Formula & Space group & Case & Theory & Atomic volume [Å^3/atom] & experiment \\
\hline
Fe$_3$B & Pnma, No. 62 & +1.5% uniaxial strain along [001] & MACE-MPA-0 (machine-learned potential) & 9.8 & - \\
Ta2VWN4 & P3m1 & -2.4% biaxial strain in the (0001) plane & PET-OMat-S (machine-learned potential) & 9.8 & - \\
C5H4N2O3Te2 & P-1 & - & HSE06+D3(BJ) & 13.4 & - \\
francium cesium gold selenide FrCsAu₆Se₄ & C2/m & +1.6% biaxial strain in the (010) plane & PBEsol & 30.6 & - \\
Y$_2$Mn$_3$RuSi$_4$ & P-4m2, No. 115 & - & PET-OMat-S (machine-learned potential) & 16.0 & - \\
MnFe$_5$Ni$_6$ & Cmmm, No. 65 & - & SevenNet-0 (machine-learned potential) & 11.3 & - \\
LaPd$_2$Al$_2$ & P4/nmm, No. 129 & - & r2SCAN & 19.7 & - \\
ZnRhF$_6$ & P3, No. 143 & - & r2SCAN & 12.1 & - \\
Cd$_3$SbBr$_3$ & Pm, No. 6 & - & MACE-MPA-0 (machine-learned potential) & 39.4 & - \\
Sr$_3$Sb$_2$P & P-62m, No. 189 & - & PBEsol & 33.2 & - \\
Ga8P4As3Sb & P3m1 & - & r2SCAN & 22.1 & - \\
HfW2Se8 & P-3m1 & - & HSE06+D3 & 29.7 & - \\
Ni$_5$AgSe & P4/mmm, No. 123 & - & r2SCAN+rVV10 & 12.5 & - \\
Tl2Te & P-3m1 & - & r2SCAN & 36.4 & Tl2Te (C2/c): volume 32.68 Å³/atom (293 K, diffraction) \\
BaO & P6$_3$mc, No. 186 & - & LDA & 23.2 & - \\
monoclinic ZrO2 & P21/c & -4.5% uniaxial strain along [001] & MACE-MPA-0+D3(BJ) (machine-learned potential) & 11.7 & unstrained ZrO2 (P21/c): volume 11.70 Å³/atom (diffraction) \\
Ca3Ag2In & P4/mmm & - & PBEsol & 25.2 & - \\
MgAl$_2$O$_4$ & R3m, No. 160 & -2.4% uniaxial strain along [11-20] & rigid-ion Morse (force field) & 9.3 & unstrained MgAl2O4 (Fd-3m): volume 9.87 Å³/atom (diffraction) \\
SrMg$_6$As$_2$ & P4/mmm, No. 123 & at 3 GPa & LDA & 20.7 & - \\
Pb & I4/mmm, No. 139 & - & optB88-vdW & 32.4 & Pb (Fm-3m): volume 30.32 Å³/atom (diffraction) \\
Au$_4$Ga$_4$TeSe$_7$ & Pm, No. 6 & - & SevenNet-l3i5 (machine-learned potential) & 28.7 & - \\
C7H7IN2Se & P-1 & at 2 GPa & r2SCAN+D3(BJ) & 11.3 & - \\
MnS$_2$ & P-3m1, No. 164 & +2.4% biaxial strain in the (0001) plane & rev-vdW-DF2 & 17.4 & unstrained MnS2 (Pa-3): volume 18.76 Å³/atom (diffraction) \\
CsUO$_3$Br & P2$_1$/m, No. 11 & +3% uniaxial strain along [010] & r2SCAN & 24.7 & - \\